crystal & symmetry & expt. & functional & remark & elastic Debye temperature θD [K] \\
\hline
In4As3P & P-43m & - & PBE & doubtful & 213.4 \\
Ag8O3F & P-3m1 & - & SevenNet-l3i5 (machine-learned potential) & - & 240.8 \\
Sn4Sr3BaO8 & P1 & - & SevenNet-l3i5+D3(BJ) (machine-learned potential) & - & 256.6 \\
Al5GaP2As4 & Cm & - & MACE-MPA-0+D3(BJ) (machine-learned potential) & - & 389.1 \\
Mg4SiGe & P4/mmm & - & PBE & - & 491.1 \\
Cd3GeS4 & R3m & - & MACE-MPA-0 (machine-learned potential) & - & 234.7 \\
MgCd2ZnS4 & P3m1 & - & PBEsol & - & 260.9 \\
Ba4CdSnAs4 & Cm & - & PET-MAD-S 1.6 (machine-learned potential) & - & 190.8 \\
SnGeSi2O8 & P1 & - & PBEsol & - & 324.9 \\
Cu8Ag4NiCo3 & P3m1 & - & EAM (force field) & - & 266.9 \\
Zn4SSeTe2 & Pmm2 & - & Stillinger-Weber (force field) & - & 285.0 \\
Li3TlTeSe2 & P4/mmm & - & PET-MAD-S 1.6 (machine-learned potential) & - & 219.1 \\
BaSrPb6 & Fm-3m & Ba0.5Sr0.5Pb3 (alloy, P63/mmc): Debye temperature = 127 K (calorimetric, low-temperature Cp/T against T^2 fit) & PBE & - & 152.3 \\
Ag2Cu2SO & Cmm2 & - & MACE-MPA-0 (machine-learned potential) & - & 108.3 \\
ZnCd3S2Te2 & Cmm2 & - & r2SCAN & - & 200.0 \\
AlScO3 & R3c & - & PBEsol & - & 779.2 \\